Computed values

Compound & Symmetry & Case & Method & Remark & Result & measured \\
\hline
Y$_2$IrPt$_3$Al$_4$ & #115 & Sn$_\text{Al}$ (site 1 of 3), 1 of 16 replaced & HSE06 & - & DOS near E$_F$ (about ±0.4 eV) 0.430 states/eV per atom & - \\
(11$\bar{2}$0)-oriented Li$_2$SrSe$_2$ surface & #164 & 12.9 Å thick & r2SCAN & - & surface energy per unit area 0.61 J/m² & - \\
Ta2WMoC4 & P3m1 & (11-20) surface, 5.9 Å film & r2SCAN & - & surface energy per unit area 3.22 J/m² & - \\
CaIn$_2$PbBr$_6$ & #146 & neutral Br$_\text{In}$ (site 2 of 2), 30-site supercell, all Δμ = 0 relative to the elemental phases & r2SCAN & - & formation enthalpy 1.72 eV & - \\
TaO$_2$ & #88 & Sc$_\text{Ta}$, 1 of 8 replaced & vdW-DF-cx & - & theoretical largest energy gap near the Fermi level 2.100 eV; theoretical energy gap between occupied and unoccupied states 0.000 eV & TaO2 (P42/mnm): band gap = 0.3 eV (film, spectroscopic ellipsometry) \\
Al$_5$P$_4$Sb & #8 & - & r2SCAN & - & lattice parameter along the a axis 13.15 angstrom; lattice constant b 3.967 angstrom; c-axis lattice parameter 9.723 angstrom & - \\
Bi$_6$Sb$_4$SeS & #12 & - & optB88-vdW & - & DOS near E$_F$ (about ±0.4 eV) 0.496 states/eV per atom & - \\
In$_2$GaP$_3$ & #25 & neutral In$_\text{P}$ (site 1 of 4), periodic cell with 24 atoms & r2SCAN & doubtful: the moment doesn't fit the electron count, so bands are partly filled on this k-mesh & M$_{tot}$ per cell 0.778 Bohr magnetons; largest on-site spin moment 0.136 Bohr magnetons & - \\
Sc$_3$Si$_5$ & #157 & neutral Va$_\text{Si}$ (3-fold site), 24-site supercell, μ_Sc at the Sc-rich limit & r2SCAN & - & formation enthalpy -0.19 eV & - \\
PdP$_2$S$_6$ & #5 & 2D sheet, 2-layer-thick film & rev-vdW-DF2 & - & electron affinity (EA) 5.54 eV & - \\
CuAlTe2 & Pm & - & HISS & - & theoretical E$_{gap}$ 1.67 eV & CuAlTe2 (I-42d): band gap = 2.06 eV \\
Ca$_3$FeO$_4$ & #221 & - & AM05 & - & magnetization M 0.50 μ_B/atom & - \\
NaBS2 & R-3c & Pb substituting for Na, 16.7% Pb & PBEsol & - & M$_{tot}$ per cell 0.999 Bohr magnetons; largest on-site spin moment 0.084 Bohr magnetons & - \\
Al3B5N5P3 & Cm & sheet, 2 layers & mTASK & doubtful: the cell may not be fully relaxed & electron affinity (EA) 3.37 eV & - \\
Pt$_2$AuZn$_7$ & #156 & Ni$_\text{Pt}$ (8-fold site), 1 of 6 replaced & r²SCAN+rVV10 & - & DOS near E$_F$ (about ±0.4 eV) 0.304 states/eV per atom & - \\
Pd$_{13}$Sn$_2$ & #2 & - & PET-OMat-S (machine-learned potential) & - & average volume per atom 15.9 A^3/atom & - \\